DFT results

HSE06 predicts that magnesium manganese oxide (Mg3MnO4) (space group R-3m) has a V/N of 9.7 Å³ per atom.
r²SCAN gives the Sc-Sn compound Sc2Sn (space group Pnma) a V/N of 24.2 Å³ per atom.
r²SCAN gives Ti2B2C (space group P6_3/mmc) a V/N of 9.2 Å³ per atom.
r²SCAN gives the Ti-Ru-Cu compound Ti4Ru3Cu3 (space group P4/mmm) a V/N of 13.8 Å³ per atom.
r²SCAN predicts that rock-salt HfN (space group Fm-3m) has a V/N of 11.6 Å³ per atom. Measurements on it find a volume of 11.53 Å³/atom (diffraction).
r2SCAN+rVV10 predicts that Mg2(CH2O2N)(BO3) (space group C2) has a V/N of 10.9 Å³ per atom.
r2SCAN+rVV10 gives the Mn-Hg-Sn compound Mn2HgSn (space group P4/mmm) a V/N of 18.5 Å³ per atom.
r2SCAN+U predicts that magnesium molybdenum oxide (Mg3Mo2O6) (space group C2/c) has a V/N of 10.8 Å³ per atom.
r²SCAN gives the Ru-Cu compound RuCu (space group C2/m) a V/N of 12.6 Å³ per atom.
r2SCAN+rVV10 gives La2Ni2Te5 (space group Pbam) a V/N of 26.5 Å³ per atom.
r2SCAN+rVV10 gives yttrium ruthenium gallium antimonide (YRuGaSb3) (space group Cmce) a V/N of 22.9 Å³ per atom.
r2SCAN+rVV10 gives bismuth tin chloride (BiSnCl5) (space group P2_1/c) a V/N of 28.8 Å³ per atom.
r²SCAN gives Fe4GeSi3 (space group R3) a V/N of 11.4 Å³ per atom.
r2SCAN+U predicts that nickel iridium oxide (NiIr2O5) (space group Pnnm) has a V/N of 10.5 Å³ per atom.
r2SCAN+U+rVV10 predicts that BiNi2AlO6 (space group R3) has a V/N of 10.4 Å³ per atom.
r2SCAN+rVV10 gives SnSe3 (space group P1) a V/N of 27.9 Å³ per atom.
r2SCAN+rVV10 predicts that zinc sulfide (Zn2S3) (space group I2_12_12_1) has a V/N of 20.8 Å³ per atom.
r²SCAN gives Sr2TaP2 (space group Cm) a V/N of 25.3 Å³ per atom.
r2SCAN+rVV10 predicts that ScMoSbO6 (space group P-1) has a V/N of 12.7 Å³ per atom.
r²SCAN gives Ir3O5 (space group Pmn21) a V/N of 10.9 Å³ per atom.
r²SCAN predicts that tungsten silicide (W9Si34) (space group C2/m) (without spin polarization) has a V/N of 15.8 Å³ per atom.
HSE06 gives iron gallium oxide (Fe3Ga5O12) (space group P-3m1) a V/N of 10.4 Å³ per atom.
r²SCAN gives Mg3TiO5 (space group P3) a V/N of 9.9 Å³ per atom.
r2SCAN+rVV10 gives hafnium ruthenium telluride (HfRu2Te6) (space group P2_1/c) a V/N of 25.3 Å³ per atom.
r²SCAN gives indium oxide (In3O4) (space group C2/m) a V/N of 17.5 Å³ per atom.
r²SCAN predicts that Mn4As2HBr (space group P-4m2) has a V/N of 20.1 Å³ per atom.
r2SCAN+U gives lanthanum titanium oxide (La3TiO6) (space group F-43m) a V/N of 20.0 Å³ per atom.
r²SCAN gives CaBe(CO3)2 (space group Pc) a V/N of 12.3 Å³ per atom.
r2SCAN+rVV10 gives NiSi2Sb (space group P4/nmm) a V/N of 16.5 Å³ per atom.
HSE06 gives aluminum ruthenium oxide (AlRuO4) (space group I4_1md) a V/N of 9.7 Å³ per atom.
r²SCAN predicts that Sc2WCoOs4B2 (space group P2/m) has a V/N of 13.3 Å³ per atom.
r2SCAN+U predicts that zinc platinum chromium oxide (ZnPtCrO3) (space group P1) has a V/N of 11.3 Å³ per atom.